Computed values

DFT (r2SCAN) predicts that orthorhombic praseodymium scandium oxide (#62) (r2SCAN+rVV10 optimized structure) (remark: of the electrons alone, at long wavelengths) has a n of 2.14 and a birefringence magnitude of 0.0529. As measured, PrScO3 (Pnma) has a refractive index of 2.15 (film, at 400 nm, ellipsometry).
hybrid DFT (HSE06) gives parawollastonite-type cadmium metasilicate a calculated band gap of 4.4 eV. In the lab, it shows a band gap of 5.1 eV (powder, 10 K, synchrotron UV-VUV luminescence excitation edge).
r2SCAN0 predicts that LuNiSi3 (Cmmm) has a lattice constant a of 3.863 Å, a cell length b of 20.669 Å and a lattice parameter c of 3.872 Å.
hybrid DFT (HSE06) predicts that rhombohedral cesium tribromogermanate has a calculated band gap of 2.1 eV.
optB86b-vdW gives orthorhombic germanium(II) selenide a lattice constant a of 10.928 Å, a cell length b of 3.877 Å and a lattice parameter c of 4.392 Å. Experimentally, it has a = 4.44, b = 3.86, c = 10.81 Å (orthorhombic layered, on the paper's own axes).
LAK predicts that rocksalt lanthanum monotelluride has a bulk elastic modulus of 52 GPa. In experiments on it, the bulk modulus is 60.6 GPa.
BEEF-vdW gives monoclinic dicesium carbonate (#14) a ΔE<sub>f</sub> of -1.8 eV/atom. Measurements on it find a formation enthalpy of -1139.7 kJ/mol (298 K).
vdW-DF-cx gives corundum-type divanadium trioxide a longitudinal elastic wave velocity of 8.79 km/s, a transverse sound velocity of 4.75 km/s and a T<sub>Debye</sub> of 740 K. Measurements on it find a longitudinal speed of sound of 7.517 km/s (α-Al2O3 type (trigonal), single crystal, 273 K, Hill average, ultrasonic pulse), a transverse speed of sound of 4.058 km/s (α-Al2O3 type (trigonal), single crystal, 273 K, Hill average, ultrasonic pulse) and a Debye temperature of 625.2 K (α-Al2O3 type (trigonal), single crystal, 298 K, from elastic constants, from Hill average moduli, ultrasonic pulse).
RPBE gives monoclinic CaCuP<sub>2</sub>O<sub>7</sub> (#14) (remark: in its own antiferromagnetic order) a magnetization M of 0.0 μ_B/atom.
r2SCAN0 predicts that tetragonal Ba<sub>4</sub>Ga<sub>4</sub>SnSe<sub>12</sub> (#114) has a calculated smallest valence-to-conduction band separation at the same k-point of 3.46 eV. In experiments on Ba4Ga4SnSe12 (P-421c), the band gap is 2.16 eV (tetragonal).
r2SCANh gives orthorhombic Tl<sub>3</sub>AsS<sub>4</sub> (#62) (r2SCAN+rVV10 optimized structure) a calculated band gap of 2.2 eV. As measured, it has a band gap of 1.8 eV.
DFT (r2SCAN) predicts that orthoferrite samarium ferrite (remark: 4f levels left out) has a calculated smallest valence-to-conduction band separation at the same k-point of 1.66 eV. In experiments on SmFeO3 (Pnma), the optical gap is 2.06 eV.
DFT (LDA) predicts that Ca2InNbO6 (P21/c) has a ΔE<sub>f</sub> of -3.0 eV/atom.
r2SCANh predicts that orthorhombic BiCu<sub>3</sub>S<sub>3</sub> (#19) (remark: without LO-TO splitting) has an ω<sub>max</sub>(Γ) of 345 1/cm. In experiments on BiCu3S3 (P212121), the highest zone-centre phonon is 331 cm⁻¹ (film, Raman).
revTPSS gives C15 HfMo<sub>2</sub> a ΔE<sub>f</sub> of -0.1 eV/atom. Experimentally, it has a formation enthalpy of -19.2 kJ/mol (powder, high-temperature direct synthesis calorimetry).
optB86b-vdW predicts that AgAsSe2 (R-3m) has a volume of 21 Å^3/atom. Experimentally, AgAsSe2 (R-3m) has a volume of 22.54 Å³/atom (diffraction).
vdW-DF3-opt2 predicts that CsCl-type caesium iodide (#221) has a G<sub>iso</sub> of 9.05 GPa, an aggregate Young's modulus of 22.4 GPa, a Poisson coefficient ν in the isotropic approximation of 0.238, a second-order elastic constant C<sub>11</sub> of 26.5 GPa, a second-order elastic constant C<sub>12</sub> of 8.1 GPa and a second-order elastic constant C<sub>13</sub> of 8.1 GPa. As measured, it has a shear modulus of 7.37 GPa (CsCl type, 286 K, Hill average of single-crystal elastic constants, ultrasonic pulse), a Young's modulus of 18 GPa (cubic, 293 K, polycrystal average from single-crystal data), a Poisson's ratio of 0.26 (CsCl type), a C11 of 24.6 GPa (B2, single crystal, 298 K) and a C12 of 6.6 GPa (cubic, single crystal, 298 K).
rev-vdW-DF2 predicts that D03-ordered triiron aluminide has a magnetization M of 1.5 μ_B/atom. Measurements on it find a saturation moment per atom of 1.3 μB.
revPBE predicts that CeSi (Pnma) has a lattice constant a of 8.221 Å, a cell length b of 3.919 Å and a lattice parameter c of 5.908 Å. Measurements on it find a = 8.3, b = 3.955, c = 5.952 Å (diffraction, on the paper's own axes).
hybrid DFT (HSE06) gives rock-salt YbS (Fm-3m) a bulk elastic modulus of 58 GPa. Measurements on it find a bulk modulus of 74 GPa.
MS2 predicts that permingeatite (Cu<sub>3</sub>SbSe<sub>4</sub>) has a second-order elastic constant C<sub>33</sub> of 82.3 GPa, a second-order elastic constant C<sub>44</sub> of 30.5 GPa and a second-order elastic constant C<sub>66</sub> of 28.5 GPa.
r2SCANh predicts that rocksalt cobaltous oxide (#225) has a calculated band gap of 2.6 eV.
optB86b-vdW predicts that chalcopyrite AgGaS2 (I-42d) has a volume of 22 Å^3/atom. Experiment gives it a volume of 21.30 Å³/atom (diffraction).
DFT (r2SCAN) predicts that bromargyrite (silver monobromide) (remark: of the electrons alone, at long wavelengths) has a n of 2.28. As measured, it has a refractive index of 2.253 (at 589.3 nm).
B3LYP gives wurtzite CdSe (P63mc) (remark: the highest polar mode's) a ν<sub>TO</sub>(Γ) of 154 1/cm. In the lab, CdSe (P63mc) shows a zone-centre TO phonon of 166 cm⁻¹ (wurtzite, single crystal, A1).
vdW-DF2 gives monoclinic RbInS<sub>2</sub> (#15) a ΔE<sub>f</sub> of -1.1 eV/atom.
PBE0 gives cubic cesium hexabromostannate(IV) a volume of 38 Å^3/atom.
B3LYP gives ZnS2 (Pa-3) a volume of 19 Å^3/atom.
DFT (LDA) gives tetragonal gadolinium orthovanadate (#141) a G<sub>iso</sub> of 49.0 GPa, an aggregate Young's modulus of 132 GPa, a Poisson coefficient ν in the isotropic approximation of 0.349, a second-order elastic constant C<sub>11</sub> of 262 GPa, a second-order elastic constant C<sub>12</sub> of 53.7 GPa and a second-order elastic constant C<sub>13</sub> of 91.0 GPa.
DFT-PBE gives perovskite potassium zinc trifluoride a lattice constant a of 4.127 Å. When KZnF3 (Pm-3m) is measured, a = 4.05 Å.
revPBE predicts that orthorhombic YAu<sub>3</sub> (#59) has a ΔE<sub>f</sub> of -0.7 eV/atom.
SCAN predicts that tetragonal strontium dioxide (#139) has a lattice constant a of 3.525 Å and a lattice parameter c of 6.652 Å. When it is measured, a = 3.56, c = 6.56 Å (C11 type).